{"formula": "ordered Sr0.2Ca0.8Ag", "sg": "P4/mmm", "case": "biaxially strained by -0.5% in the (001) plane", "xc": "mTASK", "calculated band gap Eg [eV]": 0.0}
{"formula": "manganese aluminium boride MAB phase", "case": "+1% axial strain in the [001] direction", "xc": "PBEsol+DMFT", "calculated band gap Eg [eV]": 0.0, "experimental value": "unstrained Mn2AlB2 (Cmmm): band gap 0 eV (metallic, no gap)"}
{"formula": "Ag2HfSO6", "sg": "Fm-3m", "case": "at 10 GPa", "xc": "HSE", "calculated band gap Eg [eV]": 4.0}
{"formula": "FePt3Pd12", "sg": "P4/mmm", "xc": "SOGGA11", "calculated band gap Eg [eV]": 0.0}
{"formula": "C16H8O3", "sg": "P212121", "xc": "r2SCAN+D3(BJ)", "calculated band gap Eg [eV]": 3.1}
{"formula": "chalcopyrite silver aluminium diselenide", "sg": "I-42d", "xc": "r²SCAN", "calculated band gap Eg [eV]": 1.8, "experimental value": "band gap 2.55 eV (chalcopyrite)"}
{"formula": "La3Li3Sb4", "sg": "I-43d", "xc": "GGA-PBEsol", "calculated band gap Eg [eV]": 0.3}
{"formula": "BaSiO3 (barium metasilicate)", "sg": "P212121", "xc": "DD-r2SCANH", "calculated band gap Eg [eV]": 8.1}
{"formula": "POI3", "sg": "Pmn21", "xc": "MVS", "calculated band gap Eg [eV]": 2.8}
{"formula": "HfO2", "sg": "P42/nmc", "xc": "HSE", "calculated band gap Eg [eV]": 6.4, "experimental value": "HfO2 (phase not stated): band gap 5.68 eV"}
{"formula": "C2H6Br2SSe", "sg": "P21/c", "case": "at 1.5 GPa", "xc": "r2SCAN+D3(BJ)-ATM", "calculated band gap Eg [eV]": 2.5}
{"formula": "C6H2Br2N2O", "sg": "P212121", "xc": "GW (G0W0@PBEsol)", "calculated band gap Eg [eV]": 4.1}
{"formula": "IAtCl2", "sg": "P-1", "case": "at 0.5 GPa", "xc": "optB86b-vdW", "calculated band gap Eg [eV]": 0.8}
{"formula": "Ba4AsSe3", "sg": "Pm-3m", "xc": "rMS-RPBEl", "calculated band gap Eg [eV]": 0.0}
{"formula": "Ge2N2O", "sg": "Cmc21", "case": "+3.38% shear strain between [100] and [010]", "xc": "DD-r2SCANH", "calculated band gap Eg [eV]": 5.5}
{"formula": "Cs2NbI6", "sg": "Fm-3m", "case": "+2.4% biaxial strain in the (110) plane", "xc": "GGA-PBEsol", "remark": "doubtful: a missing or small moment may come from starting with too little spin, or none", "calculated band gap Eg [eV]": 0.0}
{"formula": "cadmium germanium diphosphide chalcopyrite", "case": "(001)-plane biaxial strain: +4.5%, cell clamped out of plane", "xc": "r²SCAN", "calculated band gap Eg [eV]": 0.6, "experimental value": "CdGeP2 (chalcopyrite, I-42d): band gap 1.8 eV (77 K, direct, band-band peak, E parallel to c, undoped, photoluminescence)"}
{"formula": "Ba2SrFeS6", "sg": "I4/m", "xc": "HSE", "calculated band gap Eg [eV]": 0.0}
{"formula": "CsAgCdTe2", "sg": "I-4m2", "xc": "RS-DDH", "calculated band gap Eg [eV]": 1.8}
{"formula": "Ru2As2TeSe", "sg": "P-1", "xc": "r2SCAN0", "calculated band gap Eg [eV]": 2.5}
{"formula": "ReF6 (rhenium(VI) fluoride)", "sg": "R-3", "case": "at 1 GPa", "xc": "rVV10", "calculated band gap Eg [eV]": 0.0}
{"formula": "C6H4BrNO", "sg": "P21", "case": "at 1 GPa", "xc": "r2SCAN+D3(BJ)", "calculated band gap Eg [eV]": 0.9}
{"formula": "InB4N5", "sg": "I-4", "xc": "MS-PBEl", "calculated band gap Eg [eV]": 4.7}
{"formula": "Ga8B4AsPSb10", "sg": "Cm", "xc": "HSE", "calculated band gap Eg [eV]": 0.2}
{"formula": "Ge2H12B2N2", "sg": "P21/c", "xc": "HSE", "calculated band gap Eg [eV]": 5.1}
{"formula": "SiSe2 (silicon(IV) selenide)", "sg": "P-3m1", "case": "-2% axial strain in the [11-20] direction", "xc": "SOGGA11", "calculated band gap Eg [eV]": 0.2, "experimental value": "unstrained SiSe2 (phase not stated): band gap 2.4 eV"}
{"formula": "WC", "sg": "P213", "xc": "HSE", "calculated band gap Eg [eV]": 0.0, "experimental value": "WC (P-6m2): band gap 0 eV (a metal, no gap)"}
{"formula": "Pb3Zn2STe4", "sg": "R3m", "case": "at 3 GPa", "xc": "HSE", "calculated band gap Eg [eV]": 0.0}
{"formula": "C22H18N2O2S4", "sg": "P21/c", "case": "at 2 GPa", "xc": "LDA", "calculated band gap Eg [eV]": 1.0}
{"formula": "ScNi2TaO6", "sg": "R3", "xc": "HSE", "calculated band gap Eg [eV]": 4.7}
{"formula": "Au2CdGeS4", "sg": "Pmn21", "case": "lattice fixed to that of Au2ZnGeS4", "xc": "HSE", "calculated band gap Eg [eV]": 1.9}
{"formula": "WVSTe3", "sg": "P3m1", "case": "lattice fixed to that of WMoSTe3", "xc": "HSE", "calculated band gap Eg [eV]": 0.0}